Calculated properties

Within MACE-MPA-0 (machine-learned potential), CdAl2SnO6 in P-6m2, #187 (at 9 GPa) is found to have a V/N of 11.9 Å3/atom. Within LDA, Pb4S2SeTe in Pm, #6 (remark: doubtful: the gap is so narrow that the bands may be inverted) is found to have an effective mass of electrons of 0.45 m_e. Within PBE, GeSnO3 in Amm2, #38 (on the lattice of GeTiO3) (remark: without LO-TO splitting) is found to have a highest phonon wavenumber at q = 0 (without LO–TO splitting) of 847 cm-1. hcp hafnium in P63/mmc, #194 was studied in PET-OMat-S (machine-learned potential), where its V/N equals 22.4 Å3/atom. When it is measured, the volume is 22.35 Å³/atom (diffraction). PbSi4 in I-4m2 was studied in PBEsol, where its V/N equals 23.2 Å3/atom. Li2NbTaO6 in R3 was studied in PBE, where its formation energy equals -2.64 eV per atom. Within PBE, tetragonal zirconium dioxide (+3% biaxial strain in the (001) plane) (remark: without LO-TO splitting) is found to have a highest phonon wavenumber at q = 0 (without LO–TO splitting) of 597 cm-1. Measurements on unstrained ZrO2 (tetragonal, P42/nmc) find a highest zone-centre phonon of 648 cm⁻¹ (powder, Raman spectroscopy). Within r2SCAN, Ge2Bi2Te5 in Cm (+2.25% uniaxial strain along [100]) is found to have a longest Bi–neighbour distance in the first coordination sphere of 3.488 Å. Ba2ZrPbO6 in Fm-3m, #225 was studied in PW91, where its computed Eg equals 1.88 eV. silver(I) iodide in Fm-3m, #225 was studied in PET-OMAD-S (machine-learned potential) (remark: without LO-TO splitting), where its highest phonon wavenumber at q = 0 (without LO–TO splitting) equals 69 cm-1. As measured, AgI (P63mc) has a highest zone-centre phonon of 112 cm⁻¹ (nanostructure, Raman scattering). CoNiSi2 in P4/mmm, #123 was studied in PBE, where its lowest zone-center optical phonon frequency (negative if imaginary) equals 122.9 cm-1. Within PET-MAD-S 1.6+D3(BJ) (machine-learned potential), cesium tin triiodide in Pm-3m, #221 (on the lattice of CsSnBr3) is found to have a G_Hill of 14.59 GPa, a Hill Young's modulus EH of 39.22 GPa, an elastic stiffness c11 of 92.88 GPa, an elastic stiffness c12 of 16.38 GPa, an elastic stiffness c44 of 6.63 GPa and a Poisson's ratio from the Hill-averaged bulk and shear moduli of 0.344. Within PBEsol, Cs4LiAgV2O8 in Cm (-1.5% uniaxial strain along [100]) is found to have a V/N of 19.2 Å3/atom. HfZrC2 in P4/mmm, #123 (-2.4% uniaxial strain along [001]) was studied in PET-MAD-S 1.6 (machine-learned potential), where its total energy per atom referenced to zero strain equals 10.90 meV per atom and its σ_uniaxial (tensile > 0) equals -11.77 GPa. Within PBE, Hf2Ti3Mo3N8 in Pm, #6 is found to have a V/N of 10.5 Å3/atom. potassium hexaiodorhenate(IV) in Fm-3m, #225 was studied in PBE (remark: not the ground state), where its V/N equals 42.3 Å3/atom. In the lab, K2ReI6 (Pc) shows a volume of 38.75 Å³/atom (295 K, diffraction). Co3InGaO6 in Cm, #8 was studied in PBE+U, where its maximum site-projected spin moment equals 2.670 μ_B. Within revTPSS, Pd2HgCoO4 in C2/m (remark: doubtful: it includes the strain energy of another functional's geometry) is found to have a formation energy of -0.37 eV per atom. Within PBE, GePSe3 in P21/c, #14 is found to have a computed lowest direct bandgap of 1.455 eV. 2H delafossite copper indium oxide was studied in HSE06, where its computed Eg equals 1.53 eV. Within PBE, Na3GdBr6 in R3 (+1.5% uniaxial strain along [0001]) is found to have a mean strain normal to the load axis of -0.467 %. Within PBE, NaPdNi2Sb2 in Cmmm, #65 is found to have a formation energy of -0.18 eV per atom. Within PBE, InGaAs2N4 in P3m1, #156 is found to have an elastic stiffness c33 of 171.3 GPa, an elastic stiffness c44 of 51.92 GPa and a Poisson's ratio from the Hill-averaged bulk and shear moduli of 0.386. cesium monosilicide in I41/acd, #142 (+2.25% biaxial strain in the (100) plane) was studied in HSE06@PBE, where its computed Eg equals 1.63 eV.